{"compound": "AgIn₂Sc₃Se₈", "space_group": "R3m, No. 160", "method": "HSE06", "calculated smallest valence-to-conduction band gap at the same k-point [eV]": 0.805}
{"compound": "InSi₃C₃N", "space_group": "Pm, No. 6", "method": "PBEsol", "calculated smallest valence-to-conduction band gap at the same k-point [eV]": 2.637}
{"compound": "BiInRb₂I₆", "space_group": "R3̄, No. 148", "system": "-3.6% (112̄0) biaxial strain", "method": "LDA", "calculated smallest valence-to-conduction band gap at the same k-point [eV]": 0.608}
{"compound": "TiCdAg₂Se₂Te₂", "space_group": "Fmm2, No. 42", "method": "optB88-vdW", "calculated smallest valence-to-conduction band gap at the same k-point [eV]": 0.543}
{"compound": "Sc2InGaO6", "space_group": "P-3m1", "method": "HSE06", "calculated smallest valence-to-conduction band gap at the same k-point [eV]": 3.793}
{"compound": "PbCO₂Cl", "space_group": "C2/m, No. 12", "system": "+1% (010) biaxial strain", "method": "MN15", "calculated smallest valence-to-conduction band gap at the same k-point [eV]": 6.225}
{"compound": "TiHfSe₄", "space_group": "P2/m, No. 10", "system": "+2% biaxial strain in (100), no Poisson relaxation", "method": "HSE06+D3(BJ)", "calculated smallest valence-to-conduction band gap at the same k-point [eV]": 0.467, "energy relative to the unstrained structure [meV atom⁻¹]": 8.691, "average in-plane normal stress (+ tensile, − compressive) [GPa]": 3.034}
{"compound": "CaBa₄Te₅", "space_group": "I4/mmm, No. 139", "system": "+2.4% biaxial strain in (110), no Poisson relaxation", "method": "PBE0", "calculated smallest valence-to-conduction band gap at the same k-point [eV]": 3.012, "energy relative to the unstrained structure [meV atom⁻¹]": 11.44, "average in-plane normal stress (+ tensile, − compressive) [GPa]": 1.707}
{"compound": "CsClF6", "space_group": "R-3m", "system": "+2% uniaxial strain along [11-20]", "method": "LDA", "calculated smallest valence-to-conduction band gap at the same k-point [eV]": 3.237}
{"compound": "CaMg2Sb2", "space_group": "P-3m1", "system": "+3% biaxial strain in the (0001) plane, other dimensions held", "method": "HSE06@PBE", "calculated smallest valence-to-conduction band gap at the same k-point [eV]": 1.537}
{"compound": "GaZn₂LiO₄", "space_group": "I4̄2m, No. 121", "system": "lattice parameters set to LiZn₂AlO₄ values", "method": "HSE06", "calculated smallest valence-to-conduction band gap at the same k-point [eV]": 3.664}
{"compound": "CdBa₃O₄", "space_group": "Cmmm, No. 65", "system": "lattice parameters set to Ba₃SrO₄ values", "method": "DSH", "calculated smallest valence-to-conduction band gap at the same k-point [eV]": 3.923}
{"compound": "Al₃InSb₂As₂", "space_group": "Cm, No. 8", "system": "-1.6% (010) biaxial strain", "method": "HSE06", "calculated smallest valence-to-conduction band gap at the same k-point [eV]": 0.695, "energy relative to the unstrained structure [meV atom⁻¹]": 5.556, "average in-plane normal stress (+ tensile, − compressive) [GPa]": -2.056}
{"compound": "AlTe", "space_group": "R3̄m, No. 166", "method": "HSE06+D3(BJ)", "calculated smallest valence-to-conduction band gap at the same k-point [eV]": 2.239}
{"compound": "AuCuAl2Se4", "space_group": "I-4", "method": "r²SCAN+D3(BJ)", "calculated smallest valence-to-conduction band gap at the same k-point [eV]": 1.125}
{"compound": "PbNb2O6", "space_group": "C2/m", "system": "+3% biaxial strain in the (001) plane, other dimensions held", "method": "WC", "calculated smallest valence-to-conduction band gap at the same k-point [eV]": 2.974}
{"compound": "Al₂InP₃", "space_group": "I4̄m2, No. 119", "system": "+2% (001) biaxial strain", "method": "MS-B86bl", "calculated smallest valence-to-conduction band gap at the same k-point [eV]": 2.070}
{"compound": "AlInPAs", "space_group": "R3m, No. 160", "system": "-0.5% (0001) biaxial strain", "method": "PBEsol+D3(BJ)", "calculated smallest valence-to-conduction band gap at the same k-point [eV]": 1.328}
{"compound": "2H-AlN", "system": "uniaxially strained by +0.5% along [0001]", "expt.": "unstrained AlN (P63mc): band gap 6.02 eV", "method": "SCAN+rVV10", "calculated smallest valence-to-conduction band gap at the same k-point [eV]": 4.936}
{"compound": "Al₂Se₃", "space_group": "Imm2, No. 44", "expt.": "Al2Se3 (defect wurtzite, P63mc): band gap 3.1 eV (300 K)", "method": "PBE0", "calculated smallest valence-to-conduction band gap at the same k-point [eV]": 3.193}
{"compound": "Al₇N₃Sb₄", "space_group": "R3, No. 146", "method": "HSE06", "calculated smallest valence-to-conduction band gap at the same k-point [eV]": 1.464, "hole effective mass (harmonic mean over directions) [m_0]": 0.829}
{"compound": "Mg₄GeTe₃S₂", "space_group": "Cm, No. 8", "system": "lattice parameters set to Mg₄GeSe₃S₂ values", "method": "r2SCAN", "calculated smallest valence-to-conduction band gap at the same k-point [eV]": 0.828}
{"compound": "RbBH₄", "space_group": "F4̄3m, No. 216", "system": "lattice parameters set to CsBH₄ values", "method": "TPSS", "calculated smallest valence-to-conduction band gap at the same k-point [eV]": 6.303}
{"compound": "Zn₃MgO₄", "space_group": "I4̄2m, No. 121", "system": "uniaxially strained by -0.5% along [100]", "expt.": "Zn3MgO4 (alloy, P63mc): band gap 3.83 eV (film, optical absorption)", "method": "r2SCAN", "calculated smallest valence-to-conduction band gap at the same k-point [eV]": 1.828}
{"compound": "GeH", "space_group": "P-3m1", "method": "MN12-SX", "calculated smallest valence-to-conduction band gap at the same k-point [eV]": 0.640}
{"compound": "Al₃InP₂As₂", "space_group": "R3m, No. 160", "system": "+2% biaxial strain in (0001), no Poisson relaxation", "method": "r²SCAN0", "calculated smallest valence-to-conduction band gap at the same k-point [eV]": 3.289, "energy relative to the unstrained structure [meV atom⁻¹]": 11.04, "average in-plane normal stress (+ tensile, − compressive) [GPa]": 3.739}
{"compound": "Sn₂Ge₃SeTe₄", "space_group": "Imm2, No. 44", "method": "evGW0@r²SCAN", "remark": "doubtful: the gap is so narrow that the bands may be crossed or inverted", "calculated smallest valence-to-conduction band gap at the same k-point [eV]": 0.363}
{"compound": "AlGaS₂Se", "space_group": "Cm, No. 8", "system": "+1% biaxial strain in (100), no Poisson relaxation", "method": "GW (G0W0 from HSE06)", "calculated smallest valence-to-conduction band gap at the same k-point [eV]": 3.776}
{"compound": "PdBaO₃", "space_group": "P6₃mc, No. 186", "system": "uniaxially strained by -2.4% along [112̄0]", "method": "HSE06", "calculated smallest valence-to-conduction band gap at the same k-point [eV]": 3.513}
{"compound": "Al5As2P3", "space_group": "R3m", "system": "+1.5% biaxial strain in the (0001) plane, other dimensions held", "method": "HSE06", "calculated smallest valence-to-conduction band gap at the same k-point [eV]": 2.852, "energy relative to the unstrained structure [meV atom⁻¹]": 6.133, "average in-plane normal stress (+ tensile, − compressive) [GPa]": 2.958}
{"compound": "AlSc₂N₃", "space_group": "I4/mmm, No. 139", "system": "under 3 GPa pressure", "method": "optB88-vdW", "calculated smallest valence-to-conduction band gap at the same k-point [eV]": 0.400}
{"compound": "Pb2LaNbO6", "space_group": "I4/m", "system": "on the lattice of Ba2LaNbO6", "method": "r2SCAN", "calculated smallest valence-to-conduction band gap at the same k-point [eV]": 2.297}